r2SCAN+rVV10 predicts that Ni₆GeBi₃S₄ (Cm) has a formation energy of -0.3 eV/atom.
When PbS (Fm-3m) is measured, the volume is 25.91 Å³/atom (150 K, diffraction). DFT-r2SCAN predicts that PbS (P21/m) has a V/N of 41 Å3/atom.
DFT-r2SCAN gives AgLu₂F₇ (Cmc2₁) a V/N of 14 Å3/atom.
r2SCAN+rVV10 predicts that IrVO4 (P21) (gap: HSE06, wavelength: 589, thickness: 500) has a calculated Kane energy parameter of the lowest vertical band-to-band transition of 0.05 eV.